1. BeZnSnPbAs4 (I-4): PBEsol mean atomic volume 24.0 Å3/atom
2. NaGaAs (C2/m), at 6 GPa: rSCAN mean atomic volume 20.5 Å3/atom
3. Sr2MgP2 (Cmc2_1): r2SCAN mean atomic volume 27.0 Å3/atom
4. SrNbNO2 (I4cm): vdW-DF3-opt1 mean atomic volume 13.1 Å3/atom
5. GaAl3N3As (P3m1), -2.4% biaxial strain in the (0001) plane: N12 mean atomic volume 12.4 Å3/atom
6. Mn2FeNi (Pmm2), at 6 GPa: SG4 mean atomic volume 10.0 Å3/atom
7. InGa2P2Bi (Cm): r2SCAN mean atomic volume 25.4 Å3/atom
8. beta-PbO2 (P42/mnm): MACE-MPA-0 (machine-learned potential) mean atomic volume 14.9 Å3/atom [experimental value: volume = 13.88 Å³/atom (diffraction)]
9. ordered Ba0.75Ca0.25Te (P4/mmm): r2SCAN mean atomic volume 41.5 Å3/atom
10. TiIr (Cmmm): GAM mean atomic volume 14.9 Å3/atom [experimental value: TiIr (P4/mmm): volume = 15.21 Å³/atom (diffraction)]
11. BAl3Sb4 (R3m): SCAN+rVV10 mean atomic volume 26.5 Å3/atom
12. Pb3Cd2SeTe4 (R-3m): SCAN mean atomic volume 30.5 Å3/atom
13. ordered Ta1.5Nb1.5Ru (I4mm): r²SCAN+SOC mean atomic volume 16.8 Å3/atom
14. V2Pd (P4/nmm), at 2 GPa: PBEsol mean atomic volume 13.4 Å3/atom
15. AgCuCl6 (R-3): r2SCAN mean atomic volume 22.5 Å3/atom
16. CaTiF6 (Fm-3m): SevenNet-0+D3(BJ) (machine-learned potential) mean atomic volume 17.8 Å3/atom [experimental value: CaTiF6 (R-3m): volume = 16.99 Å³/atom (diffraction)]